{"compound": "V2MoSn", "space_group": "Ama2, #40", "method": "r2SCAN meta-GGA", "lattice constant a [Å]": 4.980, "lattice constant b [Å]": 7.039, "lattice constant c [Å]": 7.085, "density [g/cm³]": 8.466, "mean distance to the nearest neighbour [Å]": 2.550, "shortest distance from Sn to its first shell of neighbours [Å]": 2.756}
{"compound": "tetragonal silver gallium sulfide", "experiment": "a = 5.758, c = 10.306 Å (chalcopyrite), density 4.72 g/cm³ (chalcopyrite, X-ray)", "method": "HSE06 hybrid DFT", "lattice constant a [Å]": 5.765, "lattice constant c [Å]": 10.45, "density [g/cm³]": 4.622, "mean distance to the nearest neighbour [Å]": 2.359, "shortest distance from Ga to its first shell of neighbours [Å]": 2.289, "longest distance from Ga to its first shell of neighbours [Å]": 2.289}
{"compound": "Cd6S3SeTe2", "space_group": "Cm, #8", "method": "GGA-PBEsol", "lattice constant a [Å]": 15.93, "lattice constant b [Å]": 4.318, "lattice constant c [Å]": 10.27, "density [g/cm³]": 5.394, "mean distance to the nearest neighbour [Å]": 2.595, "β of the conventional cell [°]": 105.7}
{"compound": "C2I4O2Pt2", "space_group": "C2/c", "method": "r²SCAN+D3(BJ)", "lattice constant a [Å]": 10.66, "lattice constant b [Å]": 8.958, "lattice constant c [Å]": 13.03, "density [g/cm³]": 5.486, "mean distance to the nearest neighbour [Å]": 1.879, "β of the conventional cell [°]": 111.8}
{"compound": "TiVN2", "space_group": "C2/m, #12", "method": "r2SCAN meta-GGA", "lattice constant a [Å]": 9.727, "lattice constant b [Å]": 2.949, "lattice constant c [Å]": 5.191, "density [g/cm³]": 5.753, "mean distance to the nearest neighbour [Å]": 2.026, "β of the conventional cell [°]": 100.4}
{"compound": "ordered Hf0.2Ti0.8S2", "space_group": "P-3m1, #164", "method": "r²SCAN+D3(BJ)", "lattice constant a [Å]": 3.454, "lattice constant c [Å]": 28.57, "density [g/cm³]": 3.884, "mean distance to the nearest neighbour [Å]": 2.442, "shortest distance from Hf to its first shell of neighbours [Å]": 2.498, "longest distance from Hf to its first shell of neighbours [Å]": 2.498}
{"compound": "Cr8Co", "space_group": "I4/mmm", "method": "GGA-PBEsol", "lattice constant a [Å]": 8.421, "lattice constant c [Å]": 2.819, "density [g/cm³]": 7.890, "mean distance to the nearest neighbour [Å]": 2.417, "shortest distance from Cr to its first shell of neighbours [Å]": 2.400, "longest distance from Cr to its first shell of neighbours [Å]": 2.453}
{"compound": "Hf3Fe", "space_group": "Cmcm, #63", "system": "+2% isotropic strain within the (001) plane", "method": "r2SCAN meta-GGA", "lattice constant a [Å]": 3.283, "lattice constant b [Å]": 11.03, "lattice constant c [Å]": 8.564, "density [g/cm³]": 12.66, "mean distance to the nearest neighbour [Å]": 2.576, "shortest distance from Hf to its first shell of neighbours [Å]": 2.557}
{"compound": "ScZr5", "space_group": "Cm, #8", "system": "under 1 GPa pressure", "method": "r2SCAN meta-GGA", "lattice constant a [Å]": 11.66, "lattice constant b [Å]": 3.236, "lattice constant c [Å]": 7.610, "density [g/cm³]": 5.953, "mean distance to the nearest neighbour [Å]": 3.152, "shortest distance from Sc to its first shell of neighbours [Å]": 3.152}
{"compound": "ScFe2Ga4", "space_group": "I4/mmm, #139", "system": "under 4 GPa pressure", "method": "GGA-PBEsol", "lattice constant a [Å]": 6.238, "lattice constant c [Å]": 4.923, "density [g/cm³]": 7.551, "mean distance to the nearest neighbour [Å]": 2.508, "shortest distance from Fe to its first shell of neighbours [Å]": 2.461, "longest distance from Fe to its first shell of neighbours [Å]": 2.564}
{"compound": "Hf2Zr2N3", "space_group": "R3m, #160", "method": "r2SCAN meta-GGA", "lattice constant a [Å]": 3.207, "lattice constant c [Å]": 31.84, "density [g/cm³]": 10.22, "mean distance to the nearest neighbour [Å]": 2.259, "shortest distance from N to its first shell of neighbours [Å]": 2.220, "longest distance from N to its first shell of neighbours [Å]": 2.300}
{"compound": "Mg2Y6N", "space_group": "Fm-3m, #225", "method": "r2SCAN meta-GGA", "lattice constant a [Å]": 9.891, "density [g/cm³]": 4.091, "mean distance to the nearest neighbour [Å]": 2.643, "shortest distance from Y to its first shell of neighbours [Å]": 2.399, "longest distance from Y to its first shell of neighbours [Å]": 2.399}
{"compound": "delafossite RhPdO2", "experiment": "a = 3.025 Å (single crystal, 295 K, single-crystal X-ray diffraction)", "method": "r2SCAN meta-GGA", "lattice constant a [Å]": 3.040, "lattice constant c [Å]": 18.11, "density [g/cm³]": 8.298, "mean distance to the nearest neighbour [Å]": 2.006, "shortest distance from Pd to its first shell of neighbours [Å]": 1.998, "longest distance from Pd to its first shell of neighbours [Å]": 1.998}
{"compound": "La3Pd2Ge4", "space_group": "C2/m", "system": "+1% uniaxial strain along [010]", "method": "r2SCAN meta-GGA", "lattice constant a [Å]": 11.42, "lattice constant b [Å]": 4.377, "lattice constant c [Å]": 8.573, "density [g/cm³]": 7.275, "mean distance to the nearest neighbour [Å]": 2.727, "shortest distance from La to its first shell of neighbours [Å]": 3.225}
{"compound": "ordered In0.75Ga0.25As0.25Sb0.75", "space_group": "R3m, #160", "system": "-0.8% isotropic strain within the (10-10) plane", "method": "GGA-PBEsol", "lattice constant a [Å]": 4.478, "lattice constant c [Å]": 43.46, "density [g/cm³]": 5.682, "mean distance to the nearest neighbour [Å]": 2.680, "shortest distance from As to its first shell of neighbours [Å]": 2.624, "longest distance from As to its first shell of neighbours [Å]": 2.697}
{"compound": "C6H16ClN", "space_group": "P31c, #159", "system": "under 1 GPa pressure", "experiment": "C6H16ClN (P31c) at ambient pressure: a = 8.254, c = 6.996 Å (120 K, diffraction)", "method": "r²SCAN+D3(BJ)", "lattice constant a [Å]": 8.000, "lattice constant c [Å]": 6.754, "density [g/cm³]": 1.221, "mean distance to the nearest neighbour [Å]": 1.124, "shortest distance from Cl to its first shell of neighbours [Å]": 1.993, "longest distance from Cl to its first shell of neighbours [Å]": 1.993}